{"compound": "ScInO₂", "space_group": "Ima2, no. 46", "method": "PBEsol", "calculated band gap [eV]": 1.17}
{"compound": "NiInGe", "space_group": "F4̄3m, no. 216", "system": "(110) face, 6.3 Å film", "method": "HSE06", "remark": "doubtful: it includes the strain energy of another functional's geometry", "surface energy [J/m²]": 1.02}
{"compound": "ZnPtZr", "space_group": "P6̄2m, no. 189", "method": "PBEsol", "elastic Debye temperature [K]": 276.6}
{"compound": "TiIn₂F₆", "space_group": "C2/m, no. 12", "system": "(010) face, 15.0 Å film", "method": "r²SCAN", "calculated band gap [eV]": 1.74}
{"compound": "Al₃NiRh₂", "space_group": "P4/mmm, no. 123", "system": "(110) face, 8.4 Å film", "method": "MS-B86bl", "remark": "doubtful: it includes the strain energy of another functional's geometry", "surface energy [J/m²]": 1.88}
{"compound": "orthorhombic W₃In₂O₁₂", "system": "(100) face, 13.5 Å film", "method": "r²SCAN", "electron affinity [eV]": 3.99}
{"compound": "Ag₂Ba", "space_group": "P6/mmm, no. 191", "method": "r²SCAN", "volume [Å³ per atom]": 29.7, "experimental value": "Ag2Ba (Imma): volume 27.99 Å³/atom (293 K, diffraction)"}
{"compound": "AgPd₂V", "space_group": "P4/mmm, no. 123", "method": "PBEsol", "energy of formation [eV per atom]": -0.18}
{"compound": "Ga₅CoEr", "space_group": "P4/mmm, no. 123", "system": "neutral cobalt vacancy (V_Co), 28-atom cell", "method": "PBEsol", "mean outward shift of the defect site's first shell of neighbours [Å]": -0.040, "largest shift of a host atom [Å]": 0.042}
{"compound": "Cu₃Zr", "space_group": "C2/m, no. 12", "method": "r²SCAN", "density of states within about 0.4 eV of the Fermi level [states/eV per atom]": 0.827}
{"compound": "PtNi", "space_group": "C2/m, no. 12", "system": "zinc dopant on a nickel site (Zn_Ni) (next to 4 Ni and 8 Pt), 1 in 16", "method": "HSE06", "remark": "doubtful: it includes the strain energy of another functional's geometry", "substitution energy [eV]": -1.38}
{"compound": "AuRbSe", "space_group": "Cmcm, no. 63", "system": "(100) face, 6.8 Å film", "method": "PBEsol", "surface energy [J/m²]": 0.17}
{"compound": "Mn2Pt9Sn", "space_group": "P4/mmm", "system": "neutral Pt vacancy (site 2 of 4), 24-atom cell", "method": "PBEsol+DMFT", "largest lasting moment of a d shell in the paramagnet [μB]": 4.025, "largest instantaneous moment of a d shell [μB]": 4.119}
{"compound": "Mg3Cd4S4Se3", "space_group": "P1", "system": "P substituting for S (next to 1 Cd and 3 Mg), 1 in 8", "method": "evGW0@r2SCAN", "calculated widest gap near the Fermi level [eV]": 1.285, "calculated gap between filled and empty levels [eV]": 1.142}
{"compound": "SnCuNb₂", "space_group": "P4/mmm, no. 123", "system": "neutral copper vacancy (V_Cu), 32-atom cell, from the pure elements", "method": "PBEsol", "defect formation energy [eV]": 1.71}
{"compound": "HfZr4CN4", "space_group": "I4mm", "system": "Nb substituting for Zr (site 3 of 4), 1 in 20", "method": "PBEsol", "substitution energy [eV]": 1.42}